WRu2Al (No. 225) by PBE → volume 14.4 Å³ per atom
MgCd3S2Se2 (No. 8), -2% biaxial strain parallel to (001) by PBEsol → volume 25.5 Å³ per atom
hcp Re (P63/mmc) by PBEsol → volume 14.6 Å³ per atom [experimental value: volume = 14.71 Å³/atom (diffraction)]
zincblende cadmium selenide (No. 216) by PET-OMat-S (machine-learned potential) → volume 29.9 Å³ per atom [experimental value: CdSe (P63mc): volume = 28.05 Å³/atom (diffraction)]
HfTi3Se5O3 (No. 25), under 6 GPa pressure by PBEsol → volume 17.6 Å³ per atom
GeSi5 (C2/m), -1% uniaxial strain along [001] by PBE → volume 20.8 Å³ per atom
ZrNbGe2S8 (Immm) by MACE-MPA-0 (machine-learned potential) → volume 21.1 Å³ per atom
YAgSTe (Pmm2), -1% biaxial strain in the (001) plane by r2SCAN → volume 25.6 Å³ per atom
sodium bismuth sulfide (NaBiS2) (No. 166) by MACE-MPA-0 (machine-learned potential) → volume 24.5 Å³ per atom
Mn2Fe3Ni5 (No. 10), -1.5% biaxial strain parallel to (001) by PBE → volume 11.5 Å³ per atom
GeSi2O6 (C222), +2% biaxial strain in the (010) plane by SevenNet-l3i5 (machine-learned potential) → volume 15.1 Å³ per atom
In3P2As (No. 156) by r2SCAN+rVV10 → volume 26.3 Å³ per atom
NiPtAg6Cu8 (Pm), +2.4% biaxial strain in the (010) plane by EAM (force field) → volume 14.5 Å³ per atom
Ti2SiO6 (No. 5), uniaxial [001] strain of -1% by PBE → volume 16.8 Å³ per atom
Ti8CN3 (No. 21), +1% biaxial strain parallel to (001) by PBEsol → volume 12.7 Å³ per atom
Hf3BC2 (No. 139), under 12 GPa pressure by PET-OMAD-S (machine-learned potential) → volume 12.1 Å³ per atom
LaIr5 (No. 191) by PBE → volume 18.1 Å³ per atom [experimental value: volume = 17.63 Å³/atom (diffraction)]
RbCuScN2 (P-4m2), +1% uniaxial strain along [100] by SevenNet-l3i5 (machine-learned potential) → volume 19.2 Å³ per atom
La2ZnSiO6 (No. 123) by PBEsol → volume 11.2 Å³ per atom
HS (No. 92) by r2SCAN+D3(BJ) → volume 15.8 Å³ per atom
CSi5 (No. 12) by LDA → volume 16.2 Å³ per atom
TaNbS3Se (No. 156), +1.6% biaxial strain parallel to (0001) by PBE+D3(BJ) → volume 19.9 Å³ per atom
NbMoN2 (P-3m1) by PBEsol → volume 10.1 Å³ per atom
Pb2SnTiO6 (R3m) by PBEsol → volume 13.0 Å³ per atom